Simulation summary

DFT (r2SCAN) predicts that VGe2 in I4/mmm has a mass density of 7.50 g/cc, a formation energy with respect to competing phases of 144 meV/atom, an atomization energy per atom of 4.22 eV/atom and a density of states at the Fermi energy of 0.40 per eV per atom.
r2SCAN+rVV10 predicts that Na2AgSb in Cmcm (temperature: 700, phases: crystal) has a volume of the crystal at 700 K from ab initio molecular dynamics of 27.36 Å³ per atom.
r2SCAN+U+rVV10 predicts that MgMo3F20 in P-1 has a bulk modulus B of 18 GPa.
hybrid DFT (HSE06) predicts that Zn2PdO4 in P4122 has a calculated energy band gap of 2.89 eV.
hybrid DFT (HSE06) gives MgAl2SnN4 in Pc a calculated smallest valence-to-conduction band separation at the same k-point of 3.52 eV and a calculated SOC-corrected band gap of 3.52 eV.
DFT (r2SCAN) predicts that Ca2Pd6Si in R-3m has a ΔE_f of -0.78 eV/atom.
RPBE gives the (001) surface of ZrPt2Sn3 in P-4m2 (remark: on (001), next to Pt) a dissociative adsorption barrier of gas-phase H2 (RPBE) of 0.31 eV, an E_TS for H2 dissociation in RPBE of 0.31 eV and an E_ads(dissociated H2, adjacent fragments, RPBE) of 0.20 eV.
DFT (r2SCAN) gives Na2Li9CuV12O36 in C2 a mass density of 3.01 g/cc, a formation energy with respect to competing phases of 8 meV/atom and an atomization energy per atom of 5.43 eV/atom.
r2SCAN+rVV10 predicts that Pb4SeS3 in Pm-3m has a mean surface energy of the equilibrium morphology of 0.40 J/m^2, a relative area of the most exposed facet family in the Wulff construction of 55 %, an equilibrium morphology flatness of 1, an elongation of the equilibrium crystal habit of 1, a sphericity of the equilibrium crystal shape of 0.91 and a formation energy E_f of 5 nm NPs of -0.573 eV/atom.
DFT (r2SCAN) gives PtAg3 in Pm-3m a bulk modulus B of 137 GPa.
r2SCAN+D4 gives BiAl2O3F3 in P63cm a calculated smallest valence-to-conduction band separation at the same k-point of 5.50 eV.
DFT (r2SCAN) predicts that Be2SnSiN4 in Pc (remark: with spin-orbit coupling) has a formation energy with respect to competing phases of 52 meV/atom.
r2SCAN+rVV10 gives a (001) slab of CsSnTe2 in P4/nmm (remark: perhaps lowered by a distortion) a surface energy γ of 0.16 J/m^2.
HSE06+D3 predicts that LaCu3Se3 in Pnma has a calculated energy band gap of 1.47 eV.
DFT (r2SCAN) predicts that La2RhO4 in Cmce has a ΔE_f of -2.70 eV/atom.
r2SCAN+rVV10 gives CuAlF6 in R-3 (gap: HSE06, wavelength: 589, thickness: 500) a calculated Kane energy at the minimum direct band gap of 0.00 eV.
DFT (r2SCAN) gives CsBaCaH3S in P4/nmm a magnetic moment per atom of 0.00 Bohr magnetons per atom.
DFT (r2SCAN) predicts that a (111) slab of TlAgZn2Se4 in I-42m (remark: may be polar) has a surface energy γ of 0.41 J/m^2.
G0W0 with spin-orbit coupling predicts that Lu2ZrO5 in Cmcm has a calculated energy band gap of 6.10 eV.
r2SCAN+rVV10 predicts that K2SrTh4Mg6P6N4S in I4/mmm has a volume per atom of 21.4 Å³ per atom.
DFT (r2SCAN) gives BiAlSn6O16 in P2 a volume per atom of 11.7 Å³ per atom.
DFT (r2SCAN) gives neutral V_O in CuCrO4 in Cmcm a ΔM_tot per vacancy of 1.61 μ_B.
hybrid DFT (HSE06) predicts that Na7Mg8CdOF23 in P1 has a calculated SOC-corrected band gap of 5.06 eV.
r2SCAN+rVV10 gives NbOF3 in Cmcm a ΔE_f of -3.29 eV/atom.
r2SCAN+U gives Ba8Cu6I2O15 in Fm-3m a ΔE_f of -1.89 eV/atom.
DFT (r2SCAN) predicts that a (001) slab of chalcopyrite MgSnP2 has a surface energy γ of 0.86 J/m^2.
DFT (r2SCAN) gives ZrMnP in Pnma a volume per atom of 14.8 Å³ per atom.
r2SCAN+rVV10 gives As2Te3 in R-3c (without spin polarization) a volume per atom of 29.4 Å³ per atom. Measurements on As2Te3 (C2/m) find a volume of 28.45 Å³/atom (diffraction).
r2SCAN+rVV10 gives Ta7TlTe2 in P4/mmm a mass density of 13.47 g/cc, an atomization energy per atom of 6.70 eV/atom and a density of states at the Fermi energy of 0.742 per eV per atom.
r2SCAN+rVV10 gives MgIrAl2 in Fm-3m a mass density of 7.71 g/cc, a formation energy with respect to competing phases of 113 meV/atom, an atomization energy per atom of 4.77 eV/atom and a density of states at the Fermi energy of 0.25 per eV per atom.
DFT (r2SCAN) gives a (321) slab of Cu6Zn7Al4Se16 in I-43m a surface energy γ of 0.58 J/m^2.
DFT (r2SCAN) gives GdHf16V(CN2)9N18 in Cm a calculated energy band gap of 0.73 eV.